DFT results

r²SCAN gives Ba1 Fe1 H8 (I4$_1$/amd, No. 141) (no spin) a cell volume per atom of 9.9 Å^3/atom.
r²SCAN predicts that Al1 O6 Ru1 Sr2 (Fm$\bar{3}$m, No. 225) has a cell volume per atom of 11.4 Å^3/atom.
r²SCAN gives ThNF (R-3m) a cell volume per atom of 17.2 Å^3/atom.
GGA-PBE predicts that AuCu3-type USn$_3$ has a cell volume per atom of 25.0 Å^3/atom. Experimentally, it has a volume of 24.38 Å³/atom (diffraction).
GGA-PBE predicts that vacancy-ordered double perovskite rubidium hexabromotitanate(IV) has a cell volume per atom of 35.0 Å^3/atom.
r²SCAN predicts that Lu6 Sb2 V1 (P$\bar{6}$2m, No. 189) has a cell volume per atom of 26.0 Å^3/atom.
r²SCAN predicts that CsCl-type ScAl has a cell volume per atom of 19.1 Å^3/atom.
r²SCAN gives Ti7S12 (P-1) a cell volume per atom of 18.6 Å^3/atom.
r²SCAN predicts that Cs5Zr2I2F11 (I4/mmm) has a cell volume per atom of 28.7 Å^3/atom.
r²SCAN predicts that MgPdAu (Pnma) has a cell volume per atom of 16.2 Å^3/atom.
r²SCAN gives Ni1 Os2 Ta1 (Ama2, No. 40) a cell volume per atom of 14.1 Å^3/atom.
r2SCAN+U predicts that F6 Fe3 Li1 O2 (P$\bar{4}$2$_1$m, No. 113) has a cell volume per atom of 10.9 Å^3/atom.
r2SCAN+U+rVV10 gives Cl3 Fe1 O1 Zn1 (Pmm2, No. 25) a cell volume per atom of 19.9 Å^3/atom.
r2SCAN+U predicts that Li1 Na1 O4 V2 (Amm2, No. 38) has a cell volume per atom of 9.8 Å^3/atom.
r²SCAN gives B1 Be1 Ni1 (Pnma, No. 62) (no spin) a cell volume per atom of 8.0 Å^3/atom.
r²SCAN gives baddeleyite-type niobium oxynitride (P2$_1$/c, No. 14) a cell volume per atom of 10.7 Å^3/atom. Experiment gives it a volume of 10.65 Å³/atom (diffraction).
r²SCAN gives IrGa3 (P42/mnm) a cell volume per atom of 17.6 Å^3/atom.
r²SCAN gives N2 Sr1 Ti1 (P4/nmm, No. 129) a cell volume per atom of 14.5 Å^3/atom.
r2SCAN+rVV10 predicts that Li2 Te3 Ti1 (C2/m, No. 12) has a cell volume per atom of 24.1 Å^3/atom.
r²SCAN gives Ga1 Ir4 Ni1 W2 (I4/mmm, No. 139) a cell volume per atom of 14.1 Å^3/atom.
rev-vdW-DF2 gives lithium periodate (P2$_1$/c, No. 14) a cell volume per atom of 11.3 Å^3/atom.
r2SCAN+D4 gives bismuth bromide (R$\bar{3}$c, No. 167) a cell volume per atom of 33.8 Å^3/atom. Experimentally, BiBr3 (C2/m) has a volume of 36.37 Å³/atom (diffraction).
r2SCAN+rVV10 gives Mo1 Nb1 Se6 Ta1 (P1, No. 1) a cell volume per atom of 21.5 Å^3/atom.
r2SCAN+U+rVV10 gives F3 O1 W1 (C2, No. 5) a cell volume per atom of 12.9 Å^3/atom.
r²SCAN gives Ir1 Re1 U2 (Pmm2, No. 25) a cell volume per atom of 18.3 Å^3/atom.
r2SCAN+U predicts that F12 Ni3 Pt1 Rb4 (P4/mmm, No. 123) has a cell volume per atom of 14.3 Å^3/atom.
r²SCAN predicts that Ir1 La1 Zn1 (P$\bar{6}$2m, No. 189) has a cell volume per atom of 20.8 Å^3/atom.
r2SCAN0 predicts that F4 K1 Sm1 (Pnma, No. 62) has a cell volume per atom of 14.4 Å^3/atom. As measured, it has a volume of 15.10 Å³/atom (diffraction).
r²SCAN gives Al1 In6 Tb1 (Fm$\bar{3}$m, No. 225) a cell volume per atom of 24.7 Å^3/atom.
r²SCAN predicts that I2 K1 Sb1 Sr2 (P$\bar{3}$m1, No. 164) has a cell volume per atom of 41.5 Å^3/atom.
r²SCAN gives Co1 Sc1 Te1 (Pnma, No. 62) a cell volume per atom of 17.6 Å^3/atom.
r2SCAN+rVV10 predicts that chromium niobate (Cmmm, No. 65) has a cell volume per atom of 10.8 Å^3/atom.